DFT results

Q: What does DFT (r2SCAN) give for CuNa2S4Sb [Amm2] (+1.5% (001) biaxial strain)?
A: The V/N is 25.3 Å3/atom.

Task: estimate the PET-OMAD-S (machine-learned potential) result for CGe3Si2 [P3m1] (uniaxial strain ∥ [0001]: +1.5%).
Answer: V/N 18.2 Å3/atom

Task: estimate the DFT (LDA) result for BaCdPt [P4/nmm].
Answer: V/N 25.3 Å3/atom

Task: estimate the DFT (r2SCAN) result for Cm3CdO4 [R-3m].
Answer: V/N 15.3 Å3/atom

Q: What does PET-OMAD-S (machine-learned potential) give for HfZrMo4O16 [C2] (-1% biaxial strain in the (001) plane)?
A: The V/N is 12.7 Å3/atom.

Experimentally, unstrained CuGaO2 (Pna21) has a volume of 11.90 Å³/atom (293 K, diffraction).
Q: What does MACE-MPA-0 (machine-learned potential) give for β-CuGaO2 (-2.4% (010) biaxial strain)?
A: The V/N is 12.0 Å3/atom.

Q: What does DFT (LDA) give for ordered Rb0.5Li1.5S [C2/m]?
A: The V/N is 19.1 Å3/atom.

Q: What does GFN1-xTB (tight binding) give for AlAsIn3P3 [P3m1] (-2.25% (0001) biaxial strain)?
A: The V/N is 24.6 Å3/atom.

Measurements on Ba2CaO6W (I4/m) find a volume of 14.76 Å³/atom (diffraction).
Task: estimate the PET-OMAD-S+D3(BJ) (machine-learned potential) result for Ba2CaO6W [C2/m].
Answer: V/N 14.3 Å3/atom

Q: What does MACE-MPA-0+D3(BJ) (machine-learned potential) give for CuO2Sn [C2/m]?
A: The V/N is 17.5 Å3/atom.

Task: estimate the DFT (PBEsol) result for C2CrMo2N2Nb [P-3m1] (uniaxial strain ∥ [11-20]: +3%).
Answer: V/N 9.9 Å3/atom

Q: What does MS1 give for Ba2GeO6Zr [P4/mmm]?
A: The V/N is 13.5 Å3/atom.

When C10H12N2 (P21/c) at ambient pressure is measured, the volume is 9.28 Å³/atom (298 K, diffraction).
Task: estimate the r²SCAN+D3(BJ) result for C10H12N2 [P2_1/c] (under an applied pressure of 1.5 GPa).
Answer: V/N 7.7 Å3/atom

Q: What does r²SCAN+SOC give for Ag2Al4IrPt [P4mm] (uniaxial strain ∥ [100]: -1.5%)?
A: The V/N is 15.1 Å3/atom.

Q: What does PET-OMat-S (machine-learned potential) give for Pd2PtV3 [P4/mmm] (uniaxial strain ∥ [110]: +0.8%)?
A: The V/N is 14.2 Å3/atom.

Q: What does rVV10 give for CSe2 [Pa-3]?
A: The V/N is 29.0 Å3/atom.

Task: estimate the rSCAN result for ordered PbTe0.5S0.5 [P4/mmm].
Answer: V/N 30.9 Å3/atom

Experimentally, C5H5BrClN (Pca21) at ambient pressure has a volume of 12.89 Å³/atom (297 K, diffraction).
Q: What does PET-OMat-S+D3(BJ) (machine-learned potential) give for C5H5BrClN [Pca2_1] (under an applied pressure of 1.5 GPa) (remark: doubtful: it relaxed to a cell whose proportions differ from the given one's by over 8%)?
A: The V/N is 11.4 Å3/atom.

Q: What does DFT (r2SCAN) give for Li2RaSe4Ti [I-42m]?
A: The V/N is 27.3 Å3/atom.

Measurements on C4H21NO6 (P21/m) at ambient pressure find a volume of 8.27 Å³/atom (100 K, diffraction).
Task: estimate the optB88-vdW result for C4H21NO6 [P2_1/m] (under an applied pressure of 2 GPa).
Answer: V/N 6.9 Å3/atom

Task: estimate the DFT (PBEsol) result for Mo2NiPdSi2 [F-43m].
Answer: V/N 15.2 Å3/atom

Task: estimate the PET-OMat-S (machine-learned potential) result for Al6CuPt3Ti2 [Cmmm].
Answer: V/N 14.9 Å3/atom

Q: What does rMS-RPBEl give for Pb2S3Sn [Pmmn] (-1% (001) biaxial strain)?
A: The V/N is 26.6 Å3/atom.

Task: estimate the PET-MAD-S 1.6 (machine-learned potential) result for HfTaV2C4 [C2/m] (+3% uniaxial strain along [100]).
Answer: V/N 10.5 Å3/atom

Q: What does DFT (PBEsol) give for Mo2Ag3Co3 [Amm2] (+3% uniaxial strain along [010])?
A: The V/N is 14.1 Å3/atom.

Task: estimate the rVV10 result for Ni3Nb2S8 [P-3m1] (remark: not the ground state).
Answer: V/N 20.1 Å3/atom

Q: What does DFT (PBEsol) give for As4Ga4HgSe [R3m] (uniaxial strain ∥ [1-100]: +3.6%)?
A: The V/N is 24.2 Å3/atom.

Task: estimate the PET-MAD-S 1.6 (machine-learned potential) result for Cl10LiNaSn4 [I422] (under an applied pressure of 6 GPa).
Answer: V/N 21.7 Å3/atom

Q: What does DFT (r2SCAN) give for GaLa2Ni4Si3 [P-4m2]?
A: The V/N is 16.3 Å3/atom.

Q: What does DFT (LDA) give for AgCNO [Pm]?
A: The V/N is 12.5 Å3/atom.

Task: estimate the PET-OMAD-S+D3(BJ) (machine-learned potential) result for C6H6INO [P2_1] (under an applied pressure of 0.5 GPa).
Answer: V/N 10.1 Å3/atom

Q: What does rMS-RPBEl give for SeSiZn [P3m1] (under an applied pressure of 1 GPa)?
A: The V/N is 18.1 Å3/atom.